{"formula": "V2SeS", "sg": "C2/m", "case": "-1.5% uniaxial strain along [010]", "xc": "PET-MAD-S 1.6 (machine-learned potential)", "average volume per atom [Å³/atom]": 14.4}
{"formula": "CsPbBr₂Cl", "sg": "No. 123", "case": "(110) biaxial strain, ε = +2%", "xc": "AM05", "remark": "without LO-TO splitting", "maximum zone-center phonon frequency (no LO-TO splitting) [cm^-1]": 107}
{"formula": "LaNbO₄", "sg": "No. 115", "case": "at the lattice parameters of YNbO₄", "xc": "GGA-PBE", "conduction-band effective mass [mₑ]": 0.81}
{"formula": "TaVO₅", "sg": "No. 107", "xc": "r²SCAN", "average volume per atom [Å³/atom]": 16.9, "lab value": "TaVO5 (Pnma): volume = 16.19 Å³/atom (diffraction)"}
{"formula": "K₅NaSe₃", "sg": "No. 189", "xc": "HSE", "theoretical bandgap [eV]": 2.05}
{"formula": "vacancy-ordered double perovskite Rb₂MoCl₆", "xc": "r²SCAN", "electronic DOS in a window of about ±0.2 eV centered on the Fermi energy [states/eV per atom]": 0.644, "degree of spin polarisation around EF [%]": 100, "maximum atom-resolved spin moment [μ_B]": 1.746}
{"formula": "CaZnO₂", "sg": "No. 166", "xc": "GGA-PBEsol", "minimum optical phonon frequency ω_min at the Γ point (imaginary modes negative) [cm^-1]": 114.1}
{"formula": "In₄ScSbAs₅N", "sg": "No. 156", "xc": "AM05", "remark": "doubtful: it includes the strain energy of another functional's geometry", "ΔHf [eV per atom]": -0.05}